DFT results

Within PBEsol, MoPd in Pmma (+1.5% biaxial strain in the (100) plane) is found to have a volume of 15.0 Å^3/atom. KLiWO₄ in I4̄ was studied in WC, where its electron effective mass m* equals 0.94 m_e. Within r2SCAN, Ca₃Nb₂TiO₉ in P3̄m1 is found to have a calculated density of 4.468 g/cc, an average nearest-neighbor distance ⟨dNN⟩ of 2.118 Å, a cell parameter a of 5.580 Å, a lattice parameter c of 6.863 Å and an average distance from the Ca site to its 12 nearest neighbors of 2.795 Å. Within PBEsol+SOC, Pd₉NiAg₂ in P4/mmm (-3% biaxial strain in the (001) plane, other dimensions held) is found to have an electronic density of states near the Fermi level (within about 0.4 eV) of 1.197 states/eV per atom and a magnitude of the largest atomic orbital magnetic moment of 0.078 μB. Within r²SCAN+D3(BJ), C₄Br₂F₆Te in C2/c is found to have an E_form of -0.88 eV/atom. SrSiO3 in Pm-3m (-1.5% biaxial strain in the (001) plane) was studied in HSE06, where its volume equals 9.6 Å^3/atom. Experiment gives unstrained SrSiO3 (C2/c) a volume of 14.87 Å³/atom (293 K, diffraction). A 2D sheet of AmOBr (+2.25% biaxial strain in its plane) was studied in HSE06, where its magnetic moment per atom equals 2.00 μ_B/atom. Within r2SCAN, Fe6C3N2 in R-3m (remark: doubtful: a missing or small moment may come from starting with too little spin, or none) is found to have an elastic tensor component C33 of 230.7 GPa and an elastic tensor component C44 of 93.79 GPa.